Calculated properties

At the PBEsol level, Mg4Pd3In (P4/mmm) (remark: without LO-TO splitting) shows a highest zone-center phonon frequency of 293 cm-1.

At the revM06 level, NiAs-type barium monoxide (No. 194) (-2.4% biaxial strain parallel to (11-20), zero out-of-plane strain) shows a calculated band gap of 5.4 eV. Measurements on unstrained BaO (Fm-3m) find a band gap of 3.95 eV.

At the PBEsol level, HfZr6N7 (No. 166) (under 3 GPa pressure) shows a volume of 12 Å³/atom.

At the vdW-DF-cx level, Sr2RhCdN (P4/mmm) shows a density of states within about 0.2 eV of the Fermi level of 0.398 states/eV per atom.

At the r2SCAN level, Ca3HfSnO7 (No. 107) shows a volume of 14 Å³/atom.

At the OFR2 level, Ca2SnS2Se2 (No. 139) shows a density of states within about 0.2 eV of the Fermi level of 0.322 states/eV per atom.

According to r2SCAN, Ge3Si3C2 (Pm) (+0.5% biaxial strain in the (001) plane) has a density of states within about 0.2 eV of the Fermi level of 0.126 states/eV per atom, an energy relative to the unstrained cell of 0.533 meV/atom and a mean in-plane stress, positive in tension of 1.150 GPa.

According to WC, ZnWO4 (P2/c) has a calculated smallest direct gap of 2.805 eV.

At the r2SCAN level, La4Ni3PtO10 (No. 2) (ε_biax = -2% in the (001) plane) shows a largest spin moment on one atom of 1.625 μB, an energy relative to the unstrained cell of 8.868 meV/atom and a mean in-plane stress, positive in tension of -5.286 GPa.

At the PBEsol level, In7GaAs4Bi4 (Pm) shows a formation energy of 0.0 eV/atom.

At the PBEsol level, NaLi2AcBi2 (No. 164) (in the NaLi2AcSb2 lattice) shows an elastic constant C33 of 78.41 GPa, an elastic constant C44 of 36.03 GPa, a Poisson's ratio (Hill average) of 0.213, a longitudinal speed of sound in a polycrystal of 3.429 km/s, a transverse speed of sound in a polycrystal of 2.070 km/s and an elastic Debye temperature of 232.5 K.

At the MACE-MPA-0 (machine-learned potential) level, Gd2Fe2O3Se2 (No. 139) shows a shear modulus (Hill average) of 36.77 GPa, a Young's modulus (Hill average) of 96.20 GPa, an elastic constant C11 of 184.2 GPa, an elastic constant C12 of 69.30 GPa, an elastic constant C13 of 50.39 GPa and an elastic constant C33 of 93.64 GPa.

At the HISS level, Ba3Ag2Bi4 (No. 12) shows a volume of 36 Å³/atom.

At the r2SCAN level, Ag2AlGaTe4 (No. 7) shows a hole mass (harmonic mean over directions) of 0.235 m_e.

According to GFN1-xTB (tight binding), TiW3S7Se (No. 156) (remark: doubtful: it relaxed to a cell whose proportions differ from the given one's by over 8%) has a density of states within about 0.4 eV of the Fermi level of 0.335 states/eV per atom.

At the r2SCAN level, BaCaRuGaO6 (No. 216) (remark: not the ground state) shows a net magnetic moment of 0.3 μB/atom.